Crystal, Symmetry, Case, experimental value, Functional, Cell parameter a [Å], c-axis lattice parameter [Å], ρ_calc [g/cm³], Average distance from each atom to its closest neighbor [Å], Shortest bond length from W to its first coordination sphere [Å], First-shell W bond distance (max.) [Å]
hexagonal WO3, P6/mmm, -1.6% uniaxial strain along [0001], "unstrained WO3 (P21/c): density = 7.16 g/cm³ (specific gravity); unstrained WO3 (P6/mmm): a = 7.298, c = 3.899 Å (powder, diffraction)", PBEsol, 7.416, 3.747, 6.471, 1.891, 1.874, 1.909